Q: What does PBEsol give for CuInPd in P21/m?
A: The average nearest-neighbor distance at the 5-coordinate Pd site is 2.729 Å.

Q: What does MACE-MPA-0 (machine-learned potential) give for Ba2ScO3Cl in P4/nmm?
A: The E_f is -3.11 eV atom⁻¹.

Task: estimate the SG4 result for Pb3Sn3S2Se4 in P-3m1.
Answer: bulk modulus K 58 GPa

Q: What does PBEsol give for Au3TaTe4 in P-43m?
A: The bulk modulus K is 30 GPa.

Q: What does DD-r2SCANH give for wurtzite-derived Mg2PN3 (-2% biaxial strain parallel to (100))?
A: The calculated bandgap energy is 6.31 eV.
When unstrained Mg2PN3 (Cmc21) is measured, the band gap is 5.0 eV (powder, diffuse reflectance).

Q: What does LDA give for GaAlAsSb in Pmc21?
A: The V/N is 25.1 Å^3/atom.

Task: estimate the r2SCAN result for cubic Na3Sb (-1% uniaxial deformation along [001]).
Answer: strain energy -0.007 meV per atom and σ (uniaxial, tension positive) -0.051 GPa

Task: estimate the LDA+U result for MgCd2S3 in P-3m1.
Answer: ε(0) 23.2

Task: estimate the HSE12s result for VAu in P4/mmm (in the unit cell of VPt).
Answer: calculated bandgap energy 0.00 eV

Q: What does r2SCAN give for Mn2OsSn in F-43m (remark: doubtful)?
A: The lowest optical phonon frequency at Γ (imaginary shown as negative) is 128.3 cm-1.

Q: What does r2SCAN+rVV10 give for SnSb2S2Te2 in R3m (uniaxially strained by +2.4% along [1-100], zero transverse strain)?
A: The strain energy is 2.987 meV per atom and the σ (uniaxial, tension positive) is 1.231 GPa.

Q: What does r2SCAN give for RbTlS in P3m1?
A: The calculated bandgap energy is 1.84 eV.

Task: estimate the PBEsol result for TiNbMn4 in F-43m.
Answer: E_f -0.25 eV atom⁻¹

Task: estimate the DD-r2SCANH result for solid hydrogen peroxide (HO) in P41212 (ε_biax = +2.4% in the (110) plane, all other strains zero).
Answer: calculated minimum direct band gap 10.62 eV

Task: estimate the LDA result for Cs2MgI2Br2 in I4/mmm.
Answer: harmonic mean of the directional hole effective masses 1.495 m0

Task: estimate the PBEsol result for Hf2Zr2CN3 in P4/mmm (remark: without LO-TO splitting).
Answer: maximum zone-center phonon frequency (no LO-TO splitting) 573 cm-1

Q: What does r2SCAN give for InCdGaF6 in P312 (+2.4% biaxial strain parallel to (0001))?
A: The lowest optical phonon frequency at Γ (imaginary shown as negative) is 52.06 cm-1, the ε∞ (isotropic average) is 2.676, the zero-frequency electronic refractive index (directional average) is 1.636 and the linear birefringence (e-ray index minus o-ray index) is -0.012.

Q: What does vdW-DF2 give for Cs2K2Na3LiTe4 in Fmm2?
A: The average electron effective mass is 0.22 m0.

Q: What does r2SCAN give for Sc4GeO8 in C2/m?
A: The highest phonon frequency at q = 0 for the cell used in the calculation is 717.9 cm-1.

Task: estimate the PET-OMAD-S (machine-learned potential) result for Al7P2As5 in R3m.
Answer: lowest optical phonon frequency at Γ (imaginary shown as negative) 39.62 cm-1, isotropic average of the lattice thermal conductivity tensor at room temperature 41.55 W/(m K), in-plane (⊥ c) lattice thermal conductivity at room temperature 45.64 W/(m K), c-axis lattice thermal conductivity at room temperature 33.37 W/(m K) and average lattice thermal conductivity of the isotopically pure crystal at room temperature 41.55 W/(m K)

Q: What does r2SCAN give for FeRu2Al in R-3m?
A: The density ρ is 9.034 g cm⁻³, the mean nearest-neighbour distance is 2.570 Å, the cell length a is 4.196 Å, the cell parameter along the c axis is 10.31 Å and the average nearest-neighbor distance at the 8-coordinate Fe site is 2.572 Å.

Q: What does PET-OMAD-S (machine-learned potential) give for Li2ZrO3 in C2/c?
A: The isotropic average of the lattice thermal conductivity tensor at room temperature is 8.423 W/(m K) and the average lattice thermal conductivity of the isotopically pure crystal at room temperature is 8.567 W/(m K).

Task: estimate the PBEsol result for HfTaNbRu3 in P4mm.
Answer: elastic stiffness constant C33 302.8 GPa, elastic stiffness constant C44 84.39 GPa, directionally averaged bare plasma frequency 4.504 eV, intraband plasma frequency ωp (E ∥ ab) 4.389 eV, unscreened plasma frequency along c 4.724 eV and directionally averaged resistivity–mean free path product 9.885 10⁻¹⁶ Ω m²

Task: estimate the PBEsol result for CaZnAsF in P4/nmm (remark: doubtful: two programs disagree under PBEsol).
Answer: ε∞ (isotropic average) 8.316, c-axis lattice thermal conductivity at room temperature 2.403 W/(m K) and zero-frequency electronic refractive index (directional average) 2.884

Task: estimate the PBEsol result for ScRh2In in Fm-3m.
Answer: V/N 16.0 Å^3/atom

Q: What does mBEEF give for Ti4BN3 in Pm-3m?
A: The V/N is 9.8 Å^3/atom.

Task: estimate the r2SCAN result for brannerite-type CuV2O6 in C2/m (remark: doubtful: the cells may differ in a second way, such as a distortion that only some of them made, so their differences needn't come from the stated change).
Answer: lowest optical phonon frequency at Γ (imaginary shown as negative) 118.9 cm-1

Q: What does LDA give for Al2ZrN2 in R-3m (remark: doubtful: it includes the strain energy of another functional's geometry)?
A: The E_f is -1.32 eV atom⁻¹.

Task: estimate the optPBE-vdW result for TaNSe in R-3m.
Answer: E_f -1.02 eV atom⁻¹

Q: What does r2SCAN+D3(BJ)-ATM+SOC give for Al2TeS4 in C2/m?
A: The calculated bandgap energy is 1.88 eV.

Task: estimate the MACE-MPA-0 (machine-learned potential) result for SrAgCu2 in R-3m.
Answer: G_VRH 17.05 GPa, Young's modulus E in the Hill approximation 45.28 GPa, elastic stiffness constant C11 93.81 GPa, elastic stiffness constant C12 55.76 GPa, elastic stiffness constant C13 14.09 GPa and elastic stiffness constant C33 62.99 GPa

Task: estimate the PBEsol result for BeZnTe2 in P-4m2 (+0.8% uniaxial deformation along [110]) (remark: without LO-TO splitting).
Answer: maximum zone-center phonon frequency (no LO-TO splitting) 468 cm-1